Simulation summary

- Zn5Se4Te (I-4m2), +1% biaxial strain in the (100) plane: Stillinger-Weber (force field) volume 24.3 Å³/atom
- HfZrH4 (Fd-3m): DFT-LDA density of states within about 0.4 eV of the Fermi level 0.357 states/eV per atom
- MgCu2SnTe4 (I-4): PBE+D2 (remark: doubtful: it includes the strain energy of another functional's geometry) energy of formation -0.22 eV/atom
- Nb2AsP (Imm2, No. 44): DFT (PBEsol) volume 16.3 Å³/atom
- MgO (Fm-3m): DFT-LDA volume 9.2 Å³/atom; vs observed: volume = 9.34 Å³/atom (296 K, diffraction)
- SiSbAsO7 (P6_3, No. 173), at 5 gigapascals: rev-vdW-DF2 hole mass (harmonic mean over directions) 2.230 m_e
- HfSiO4 (I-4m2, No. 119), +1.5% biaxial strain parallel to (001), zero out-of-plane strain: GW (G₀W₀@PBE) calculated band gap 6.26 eV; vs observed: unstrained HfSiO4 (amorphous): band gap = 6.0 eV
- hcp Ag, -0.75% isotropic strain within the (0001) plane: DFT (PBE) density of states within about 0.2 eV of the Fermi level 0.289 states/eV per atom, mean Fermi velocity 13.31 10⁵ m/s, energy relative to the unstrained cell 1.083 meV/atom, mean in-plane stress, positive in tension -1.230 GPa
- InAlO3 (R3c), +1% biaxial strain in the (10-10) plane: DFT (PBEsol) calculated band gap 2.14 eV
- dhcp Al, +3% biaxial strain parallel to (0001), zero out-of-plane strain: revPBE lowest optical phonon at the zone centre (negative if imaginary) 70.05 cm⁻¹
- MgZnO2 (R-3m), +2.25% biaxial strain in the (0001) plane, other dimensions held: DFT (PBEsol) calculated smallest direct gap 1.970 eV; vs observed: MgZnO2 (alloy, P63mc): band gap = 4.5 eV (film)
- Sc2InAlN4 (P3m1, No. 156): DFT (PBE) hole mass (harmonic mean over directions) 0.610 m_e
- Eu3FeO (Pm-3m, No. 221): WC largest spin moment on one atom 7.294 μB
- Ag2CoSnO4 (C2/m), spins alternating (010) planes: PW91+U (remark: doubtful: it includes the strain energy of another functional's geometry) energy relative to the ferromagnetic start -0.79 meV per Co atom
- PbTa4C4Sn (P3m1, No. 156): MACE-MPA-0 (machine-learned potential) lowest optical phonon at the zone centre (negative if imaginary) 25.16 cm⁻¹
- AgAl (P-6m2), +0.8% uniaxial strain along [0001]: DFT (PBE) lattice constant a 2.971 Å, lattice constant c 4.444 Å, density 6.591 g/cm³, mean distance to the nearest neighbour 2.807 Å, shortest distance from Ag to its first shell of neighbours 2.807 Å, longest distance from Ag to its first shell of neighbours 2.971 Å
- HfSnS4 (P-3m1), +0.8% uniaxial strain along [11-20]: rev-vdW-DF2 volume 22.6 Å³/atom
- Lu3LaB (Pm-3m, No. 221): DFT (PBE) density of states within about 0.2 eV of the Fermi level 1.195 states/eV per atom
- InGaPSb (Cm, No. 8), uniaxial strain ε = -0.8% along [001]: PET-OMat-S (machine-learned potential) volume 27.9 Å³/atom
- BaSr2Hf3O9 (P-3m1, No. 164): SevenNet-0 (machine-learned potential) energy of formation -3.41 eV/atom
- SrNiSi2O6 (C2/c): DFT (PBE) mean distance from the Sr site to its 8 nearest neighbours 2.622 Å
- Sc2InN3 (P4/mmm), +4.5% uniaxial strain along [001]: DFT (PBEsol) energy relative to the unstrained cell 16.94 meV/atom, uniaxial stress, positive in tension 9.622 GPa
- Mg2MnNi (P6_3cm, No. 185): DFT (PBE) volume 16.3 Å³/atom
- Hf2ZrTiO8 (C222), +4.5% biaxial strain in the (001) plane: PET-OMat-S+D3(BJ) (machine-learned potential) volume 13.9 Å³/atom